formula; symmetry; case; functional; remark; result; experiment
In2S2Se; P-3m1; -; SevenNet-l3i5 (machine-learned potential); doubtful: it includes the strain energy of another functional's geometry; formation enthalpy -0.35 eV/atom; -
InGaSSe; R3m; -; PBE+D3(BJ); -; "C13 12.16 GPa; C33 36.82 GPa; C44 11.01 GPa"; -
AgNi4Co2Fe; #25; -; GGA-PBEsol; -; "DOS within ~0.2 eV of EF 0.957 states/eV per atom; spin polarisation near the Fermi level -66.84 %; largest atomic spin magnetic moment 2.639 μB"; -
NaBiF4; R-3m; -; r2SCAN+D3(BJ); -; formation enthalpy -2.70 eV/atom; -
Mg6O4SeS; #164; -; RPBE; doubtful: it includes the strain energy of another functional's geometry; formation enthalpy -1.85 eV/atom; -
ZrHf3C3N; #47; -; GGA-PBE; -; DOS within ~0.2 eV of EF 0.182 states/eV per atom; -
B2NSb; #38; -; r²SCAN; -; DOS within ~0.4 eV of EF 0.339 states/eV per atom; -
ZB gallium(III) arsenide; -; +3% isotropic strain within the (001) plane; r²SCAN; -; V/N 23.5 Å3/atom; unstrained GaAs (F-43m): volume = 22.59 Å³/atom (diffraction)
As2P5I3; Cm; at 8 GPa; PBE+D3(BJ); -; "unit-cell edge length a 13.11 Å; lattice constant b 3.387 Å; c-axis length 10.01 Å; calculated density 5.567 g/cm^3; ⟨dNN⟩ 2.456 Å; min. P–1NN distance 2.191 Å"; -
BaZrS3; P63/mmc; on the lattice of BaZrSe3; GGA-PBE; -; electron band mass 0.28 m_e; -
Mn2SSe; #21; +3.38% shear deformation between [001] and [100]; RPBE; -; magnetic moment 0.00 Bohr magnetons per atom; -
Ga5AlSb6; P3m1; at 3 GPa; r²SCAN; -; V/N 27.6 Å3/atom; -
WTaSi4; #65; -1.5% strain applied along the [001] axis; r²SCAN; -; "DOS within ~0.2 eV of EF 0.224 states/eV per atom; energy difference ΔE with respect to the unstrained lattice 4.580 meV atom⁻¹; σ (uniaxial, tension positive) -6.936 GPa"; -
TiPtS4; P2/m; -; GGA-PBE; doubtful: the gap is so narrow that the bands may be inverted; directionally averaged hole effective mass (harmonic mean) 0.444 m_e; -
Nb5C6; #193; -; PET-OMat-S (machine-learned potential); -; lowest zone-center optical phonon frequency (negative if imaginary) 118.4 cm-1; -
Ti2SiGe; #51; -; LDA; -; V/N 16.5 Å3/atom; -
ZnCdMgO3; #4; +3% isotropic strain within the (001) plane; GGA-PBEsol; doubtful: it relaxed to a cell whose proportions differ from the given one's by over 8%; electron band mass 0.20 m_e; -
C15 TaV2; Fd-3m; -; PET-OMat-S (machine-learned potential); -; formation enthalpy -0.12 eV/atom; -
AuAg8In2Sb; Amm2; -0.8% biaxial strain in the (001) plane; GGA-PBE; -; V/N 19.4 Å3/atom; -
MgGeO3 (magnesium metagermanate); #155; -1.2% isotropic strain within the (0001) plane; GGA-PBEsol; -; "unit-cell edge length a 4.952 Å; c-axis length 13.46 Å; calculated density 5.052 g/cm^3; ⟨dNN⟩ 1.924 Å; min. Mg–1NN distance 1.963 Å; maximum first-shell Mg–neighbour separation r_max 2.156 Å"; unstrained MgGeO3 (ilmenite, R-3): density = 4.97 g/cm³
ZrSnS4; -; sheet, +0.5% biaxial strain in its plane; WC; -; theoretical band gap Eg 0.25 eV; -
FeLi2O3; #12; -; vdW-DF; -; theoretical band gap Eg 0.00 eV; -
CaCu5-type LaCo5; P6/mmm; +1% uniaxial strain along [1-100]; rVV10; -; "DOS within ~0.2 eV of EF 1.619 states/eV per atom; spin polarisation near the Fermi level -78.13 %; largest atomic spin magnetic moment 1.440 μB"; unstrained LaCo5 (P6/mmm): ordered moment = 1.6 μB (for Co, 293 K, time-of-flight neutron powder diffraction)
Sn4Ni3Co; #10; -; LDA; doubtful: it includes the strain energy of another functional's geometry; formation enthalpy -0.25 eV/atom; -
ZnK6S4; #186; -; GGA-PBE; doubtful; directionally averaged hole effective mass (harmonic mean) 1.379 m_e; -
In2Ga3AlN6; Pm; -; GGA-PBE; -; electron band mass 0.10 m_e; -
WCd2ZnN4; #7; (001) in-plane biaxial strain of +1.5%, no out-of-plane cell relaxation; GGA-PBE; -; theoretical band gap Eg 1.39 eV; -
Ga2PSb; #115; -; GGA-PBE; -; "unit-cell edge length a 4.138 Å; c-axis length 5.878 Å; calculated density 4.820 g/cm^3; ⟨dNN⟩ 2.496 Å; min. Sb–1NN distance 2.631 Å; maximum first-shell Sb–neighbour separation r_max 2.631 Å"; -
H2SeO4; #19; +0.5% strain applied along the [010] axis; r2SCAN+D3(BJ); -; electron band mass 0.62 m_e; -
Ru3Rh; P-6m2; -; MACE-MPA-0 (machine-learned potential); -; lowest zone-center optical phonon frequency (negative if imaginary) 126.8 cm-1; -
GaS (gallium monosulfide); #160; +2.4% strain applied along the [0001] axis; GGA-PBE; -; theoretical band gap Eg 1.69 eV; GaS (3-layer polytype, R3m): band gap = 2.53 eV (nanostructure, optical)
CdMg2PAs; #156; (0001) in-plane biaxial strain of +2.4%, no out-of-plane cell relaxation; r2SCAN+D4; -; theoretical band gap Eg 0.81 eV; -